Simulation summary

| Compound | Symmetry | Case | experimental value | Functional | Mean atomic volume [A^3/atom] |
|---|---|---|---|---|---|
| niobium indium carbide MAX phase | - | - | - | CHGNet 0.3.0 (machine-learned potential) | 16.2 |
| BaSrHfZrO6 | Pmmm | - | - | PBEsol | 14.2 |
| CsBi2 | Fd-3m | - | - | LDA | 35.9 |
| CoAuCuIn | F-43m | -2.4% biaxial strain in the (110) plane | - | PET-OMat-S (machine-learned potential) | 14.8 |
| CdZnGa4O8 | F-43m | under biaxial strain of -2.4% in the (110) plane | - | SevenNet-l3i5 (machine-learned potential) | 11.1 |
| CsSnI2Br perovskite | P4/mmm | -2% strain applied along the [100] axis | - | PET-OMat-S (machine-learned potential) | 46.2 |
| layered hexagonal AlN | P63/mmc | - | AlN (P63mc): volume = 10.43 Å³/atom (diffraction) | PBE | 10.0 |
| CdZn5O6 | P3m1 | 8 GPa | - | MACE-MPA-0 (machine-learned potential) | 12.4 |
| NbW2 | P-3m1 | - | - | r2SCAN | 17.1 |
| TaWMoRu | F-43m | - | - | MACE-MPA-0 (machine-learned potential) | 15.9 |
| ordered Si0.5Ge0.5 | P3m1 | +2% strain applied along the [0001] axis | - | Tersoff (force field) | 21.5 |
| zinc blende ZnS | - | +1% strain applied along the [111] axis | unstrained ZnS (F-43m): volume = 19.09 Å³/atom (diffraction) | PET-MAD-S 1.6 (machine-learned potential) | 19.7 |
| Co3Sn2S2 | R-3m | nonmagnetic calculation | Co3Sn2S2 (R-3m): volume = 15.54 Å³/atom (diffraction) | vdW-DF-cx | 15.2 |
| CdGaS2Cl | P2/m | - | - | r2SCAN | 23.2 |
| AgCu2AuSn2 | I4mm | - | - | PBEsol | 17.8 |
| PdSn4 | Ccce | -0.5% strain applied along the [001] axis | unstrained PdSn4 (Ccce): volume = 23.55 Å³/atom (diffraction) | PBEsol | 23.5 |